| Crystal | Symmetry | System | experimental value | Theory | Remark | Net moment [μB per atom] |
|---|---|---|---|---|---|---|
| CrWMn₂Rh₁₂ | I4/mmm, No. 139 | - | - | DFT-r2SCAN | - | 0.55 |
| V₄FeCo₃Pt₂Ni₆ | C2, No. 5 | - | - | DFT-PBEsol | - | 0.66 |
| Rb2RhCo2S4 | Fmmm | (110) surface, 7.4 Å film | - | DFT (LDA) | - | 0.44 |
| Fe5Zn | Cmmm | (010) surface, 17.8 Å film | - | DFT-PBEsol | - | 1.92 |
| (010)-oriented IrCoNiAl₃ surface | Amm2, No. 38 | slab thickness = 8.2 Å | - | v2-sregTM | - | 0.13 |
| YTiO₃ | R3c, No. 161 | - | YTiO3 (Pnma): saturation moment per atom = 0.166 μB (single crystal) | DFT-r2SCAN | - | 0.20 |
| CoNi₄Cu₅ | C2/m, No. 12 | - | - | DFT-PBEsol | - | 0.32 |
| MnIr3 | P-6m2 | (11-20) surface, 6.7 Å film | - | DFT-r2SCAN | doubtful | 0.72 |
| AmOCl | P4/nmm | (100) surface, 3.9 Å film | - | DFT-PBEsol | - | 2.00 |
| GdNbO₄ | P2/c, No. 13 | - | - | mTASK | - | 1.17 |
| BaFeO₆I | P312, No. 149 | - | - | DFT-PBEsol | not the ground state | 0.56 |
| (101̄1)-oriented IrCo surface | R3̄m, No. 166 | slab thickness = 9.1 Å | - | HSE12 | doubtful: the cells may be in different spin or electronic states, so their differences needn't come from the stated change | 1.02 |
| (100)-oriented Fe₄ZnGa surface | C2/m, No. 12 | slab thickness = 10.5 Å | - | HISS | - | 1.88 |
| (112̄0)-oriented RbDyO₂ surface | R3̄m, No. 166 | slab thickness = 6.9 Å | - | DFT-PBEsol | - | 1.25 |
| (110)-oriented L10 NiFe surface | - | slab thickness = 3.5 Å | - | r²SCAN+rVV10 | - | 1.91 |
| Cu₃SnO₄ | I4mm, No. 107 | - | - | r²SCAN+D3(BJ) | - | 0.14 |